r2SCAN meta-GGA run on L21 GaNi2Hf, keeping the TaNi2Ga lattice finished: density of states within about 0.2 eV of the Fermi energy = 0.643 states/eV per atom, avg. Fermi velocity v_F = 3.758 10⁵ m/s, maximum local spin moment = 0.000 μ_B
PET-OMat-S (machine-learned potential) run on Co2LaB2 [I4/mmm] finished: V/N = 13.2 Å³ per atom
PBE0@PBE run on Al2InBN4 [P-42m] finished: calculated E_g = 3.94 eV
DFT (PBE) run on zinc-blende CdTe [F-43m], at 2 GPa finished: hole conductivity effective mass (directional harmonic mean) = 0.156 m0 [experiment: CdTe (F-43m) at ambient pressure: hole mass 0.72 m_e]
PET-OMAD-S (machine-learned potential) run on Li3Na5Te4 [P-43m] finished: Voigt–Reuss–Hill shear modulus = 9.33 GPa, polycrystalline Young's modulus (Hill) = 24.45 GPa, highest zone-center phonon frequency of the computed cell = 270.1 cm⁻¹, enthalpy of mixing ΔH_mix from the Fm-3m end members Li2Te and Na2Te = 38.59 meV/atom, Poisson's ratio (Voigt–Reuss–Hill average) = 0.310, polycrystalline longitudinal elastic wave velocity v_l = 3.289 km/s
AM05 run on hexagonal MoP, ε = +1.6% along [0001], all other strain components zero finished: basal-plane resistivity scaling figure of merit (ρ_0λ) = 12.54 10⁻¹⁶ Ω m², ρλ along the c-axis = 8.939 10⁻¹⁶ Ω m², ΔE vs. the undeformed cell = 5.537 meV/atom, tension-positive uniaxial stress = 8.002 GPa
DFT (PBEsol) run on gamma-ZrH [P42/mmc] finished: lattice parameter a = 3.196 Å, cell parameter along the c axis = 4.976 Å, ρ = 6.024 g/cm^3, average nearest-neighbor distance = 2.025 Å, min. Zr–1NN distance = 2.025 Å, distance from zirconium to the furthest atom in its first coordination sphere = 2.025 Å [experiment: a = 3.243, c = 4.948 Å (diffraction)]
RPBE run on zincblende SnGe finished: density of states within about 0.2 eV of the Fermi energy = 0.025 states/eV per atom
DFT (PBEsol) run on ZrC2 [P6/mmm] finished: V/N = 9.4 Å³ per atom
SCAN run on ZnSiN2 [P3m1], at 4.5 GPa finished: hole conductivity effective mass (directional harmonic mean) = 0.751 m0
GW (G0W0 from PBE) run on rocksalt CaSe [Fm-3m], ε_biax = -1.2% in the (001) plane finished: calculated minimum direct band gap = 4.544 eV [experiment: unstrained CaSe (NaCl type, Fm-3m): smallest direct gap 4.9 eV (single crystal, 2 K, direct gap at X point)]
SCAN run on LiI [P6_3/mmc] finished: enthalpy of formation = -1.48 eV atom⁻¹ [experiment: LiI (NaCl type, Fm-3m): formation enthalpy -64.6 kcal/mol, or -1.4 eV/atom (298 K)]
DFT (PBEsol) run on AsAlNSb [R3m], on the lattice of InAlNSb (remark: doubtful) finished: avg. Fermi velocity v_F = 6.329 10⁵ m/s
DFT (PBEsol) run on perovskite-type Rh3YB finished: V/N = 14.3 Å³ per atom [experiment: volume 14.44 Å³/atom (diffraction)]
PET-OMat-S (machine-learned potential) run on Al3Sc [Pm-3m], keeping the RhAl3 lattice finished: Voigt–Reuss–Hill shear modulus = 105.1 GPa, polycrystalline Young's modulus (Hill) = 259.8 GPa, elastic stiffness c11 = 279.8 GPa, elastic stiffness c12 = 106.2 GPa, elastic stiffness c44 = 119.4 GPa, Poisson's ratio (Voigt–Reuss–Hill average) = 0.236 [experiment: unstrained Al3Sc (L1_2, Pm-3m): shear modulus 68 GPa (298 K), Young's modulus 166 GPa (298 K), Poisson's ratio 0.22 (298 K)]
DFT (PBE) run on GeSiC2 [R3m], ε_biax = +2.4% in the (0001) plane, all other strains zero finished: m_e* = 0.34 m0